First-principles data

GAM run on H1 In1 O2 [P213], Tl_In center, 1 in 8 finished: theoretical largest energy gap near the Fermi level = 1.193 eV, theoretical energy gap between occupied and unoccupied states = 1.193 eV; vs experiment: H1 In1 O2 (Pmn21): optical gap = 3.7 eV (at an unstated temperature, by diffuse reflectance, on a powder)
DFT-PBEsol run on Ca3Pd [Pnma], (100) surface, 7.7 Å film finished: work function φ = 2.64 eV
r2SCAN+SOC run on Ti2IrGe2 [P4/mnc], (100) surface, 12.8 Å film (remark: doubtful: it includes the strain energy of another functional's geometry) finished: γ_surf = 1.55 J/m²
DFT-r2SCAN run on Rb2Mn3Se4 [Ibam] (remark: not the ground state) finished: maximum spin magnetic moment on a single atom = 4.495 μB
DFT-PBEsol run on YCo2AlC [Cmcm] finished: density of states within about 0.4 eV of the Fermi energy = 0.623 states/eV per atom
DFT (LDA) run on Ca5AuZn4 [P4/mmm], neutral Ca vacancy (site 2 of 3), 40-atom cell, from the pure elements (remark: doubtful: it includes the strain energy of another functional's geometry) finished: formation energy = 2.01 eV
MACE-MPA-0 (machine-learned potential) run on NbNi5 [F-43m] finished: formation energy from the elements = -0.18 eV per atom
r2SCAN+SOC run on O6 Ru2 Zn1 [P42/mnm], Ir_Ru center, 1 in 8 (remark: doubtful: the average over energy may be far from the value at the Fermi level itself, and can even change the other way) finished: density of states within about 0.4 eV of the Fermi energy = 0.554 states/eV per atom
HSE06+D3(BJ) run on ordered ZrS1.75Se0.25 [P3m1], Ta_Zr center (site 2 of 4), 1 in 12 finished: theoretical energy gap between occupied and unoccupied states = 0.000 eV
PET-OMat-S (machine-learned potential) run on Mo1 Pt3 Ru3 Ta1 [P-6m2], Pd_Pt center, 1 in 9 finished: substitution energy E_sub = 0.49 eV
PBEsol+SOC run on Co2Ni2InSnSb2 [Pmm2] (remark: doubtful: it includes the strain energy of another functional's geometry) finished: excess enthalpy over a mechanical mixture of Pmma CoNiInSb and Pmma CoNiSnSb = -4.305 meV per atom
DFT-r2SCAN run on Ni4 Pd1, thin (100)-oriented layer, about 7 Å thick ({211} on the underlying cubic axes) finished: density of states within about 0.2 eV of the Fermi energy = 0.984 states/eV per atom, degree of spin polarisation around EF = -72.23 %, maximum spin magnetic moment on a single atom = 0.876 μB
DFT-PBEsol run on (001) Ga1 Sc1 Ta1 surface [P4/nmm], 14.9 Å film (remark: doubtful) finished: density of states within about 0.2 eV of the Fermi energy = 0.589 states/eV per atom
DFT-r2SCAN run on (100) Au1 Pt1 Sn2 Sr1 surface [P4/nmm], 9.4 Å film finished: avg. NN distance rNN = 2.798 angstrom, height difference between the highest and lowest nuclei in the film = 7.986 angstrom, shortest interatomic distance = 2.610 angstrom
DFT-r2SCAN run on (11-20) Au1 Cu5 Sn6 surface [R-3], 10.8 Å film finished: density of states within about 0.2 eV of the Fermi energy = 0.405 states/eV per atom
DFT-PBEsol run on La6 O12 U1 [R-3], H_i (q = 0) center, 38-atom cell finished: maximum host-atom displacement Δr_max = 0.252 angstrom